compound  symmetry  case  method  remark  calculated Eg [eV]  observed
Ge9Si2Sn  No. 8  -  r²SCAN  -  0.00  -
MgO2Zn  No. 156  (0001) biaxial strain, ε = -1%  HSE06@PBE  -  3.48  MgO2Zn (alloy, P63mc): band gap = 4.5 eV (film)
O6PbSrTi2  No. 38  (001)-plane biaxial strain: -3%, cell clamped out of plane  PBEsol  -  1.69  Pb0.5Sr0.5TiO3 (alloy): optical gap = 3.55 eV (film)
GaAlAsSb  Pmm2  -  HSE06  doubtful: the step to a band edge, which was taken from another method's bands, may not hold here  0.85  -
O2Si  No. 227  (110) biaxial strain, ε = -1%  PBE  -  5.38  unstrained O2Si (α-quartz, P3121): band gap = 8.9 eV
PtS2  P-3m1  +0.8% uniaxial strain along [1-100]  LDA  -  0.00  unstrained PtS2 (P-3m1): band gap = 0.95 eV
AlGaO6Sc2  No. 146  (0001) biaxial strain, ε = -3%  HSEsol  -  6.26  -
BaO6PbZr2  No. 25  (001) biaxial strain, ε = +2%  PW91  -  3.06  -
cubic CaHfO3  -  1.5 GPa  GW (G₀W₀@PBE)  -  5.29  -
GaLiO2  No. 123  under uniaxial strain of +0.8% in the [001] direction  LDA  doubtful  1.33  GaLiO2 (Pna21): optical gap = 5.6 eV (at an unstated temperature, on a sample made by ion exchange)
wurtzite InP  No. 186  -  PBE  -  0.50  InP (P63mc): band gap = 1.42 eV (nanostructure, 300 K, photoluminescence)
Hf2Si4TiZr  No. 6  (010) biaxial strain, ε = -1.6%  revPBE  -  0.00  -
MoS4W  No. 187  -  PBE  -  0.82  MoS4W (alloy, P63/mmc): band gap = 1.4 eV (photoluminescence at ambient conditions)
γ-ClCu  -  sphalerite-type input structure  GW (G₀W₀@PBE)  -  1.69  band gap = 3.5 eV (direct)
CdN2Si  No. 160  16 GPa  PBE  -  0.00  -
GeO6Si2  No. 21  (001) biaxial strain, ε = +0.8%  r²SCAN  -  5.39  -